Calculated properties

triclinic Ba₄Ra₂As₃I₃ (space group P1̄)
functional: SOGGA
volume: 40.9 Å³ per atom

triclinic Sr₈Pt₂PdAu (space group P1̄)
functional: r2SCAN meta-GGA
volume: 40.2 Å³ per atom

cubic FrCsTiCl₆ (space group F4̄3m)
functional: r2SCAN+D3(BJ)
mean electron mass: 2.92 electron masses

3C-SiC (space group F-43m), +2.25% shear strain between [110] and [001]
functional: GGA-PBEsol
lowest optical phonon at the zone centre (negative if imaginary): 773.8 cm⁻¹
mean electronic relative permittivity: 7.077
long-wavelength refractive index (mean over directions): 2.660
experiment: unstrained SiC (3C, F-43m): electronic permittivity = 6.52 (index squared extrapolated to zero photon energy, refractive index extrapolation); unstrained SiC (F-43m): refractive index = 2.55 (300 K)

tetragonal ZrTiZn₂Cu₂In₂ (space group P4̄m2)
functional: r2SCAN meta-GGA
density of states within about 0.2 eV of the Fermi level: 0.460 states/eV per atom

tetragonal MoCuZn₂ (space group P4/mmm)
functional: HISS
calculated band gap: 0.00 eV

tetragonal WIr (space group P4/mmm)
functional: PET-OMAD-S (machine-learned potential)
elastic constant C44: 214.1 GPa
Poisson's ratio (Hill average): 0.270
longitudinal speed of sound in a polycrystal: 5.213 km/s
transverse speed of sound in a polycrystal: 2.926 km/s
elastic Debye temperature: 395.4 K

trigonal CsSnSbBr₆ (space group P312)
functional: PBEsol+D3(BJ)
mean electron mass: 0.65 electron masses

orthorhombic WNb₂C₃ (space group Amm2)
functional: HSE12s
density of states within about 0.2 eV of the Fermi level: 0.438 states/eV per atom

AgNi4Sn (space group F-43m)
functional: GGA-PBEsol
energy of formation: 0.02 eV per atom

HgBe3S2Se2 (space group Pmm2), -0.8% biaxial strain in the (001) plane
functional: GW (G₀W₀@PBE)
calculated smallest direct gap: 2.454 eV

hexagonal Sc₃CoAl₃Sn₂ (space group P6̄2m), keeping the Sc₃CoAl₃Ge₂ lattice
functional: r2SCAN meta-GGA
density of states within about 0.2 eV of the Fermi level: 0.279 states/eV per atom

tetragonal MgAlIn₂ (space group I4̄m2)
functional: r2SCAN meta-GGA
lattice constant a: 4.368 Å
lattice constant c: 9.225 Å
density: 5.301 g/cm³
mean distance to the nearest neighbour: 3.089 Å
shortest distance from Mg to its first shell of neighbours: 3.089 Å
longest distance from Mg to its first shell of neighbours: 3.176 Å

GaAlBP3 (space group P3m1), +0.75% biaxial strain in the (0001) plane
functional: DSH
calculated smallest direct gap: 1.812 eV

Zr2MoWGe4Si4 (space group C222)
functional: PET-OMat-S (machine-learned potential)
shear modulus (Hill average): 102.7 GPa
Young's modulus (Hill average): 249.0 GPa
Poisson's ratio (Hill average): 0.212
longitudinal speed of sound in a polycrystal: 6.104 km/s
transverse speed of sound in a polycrystal: 3.688 km/s
elastic Debye temperature: 483.1 K

tetragonal Ba₂H₂AtCl (space group P4mm)
functional: r2SCAN meta-GGA
static permittivity: 8.7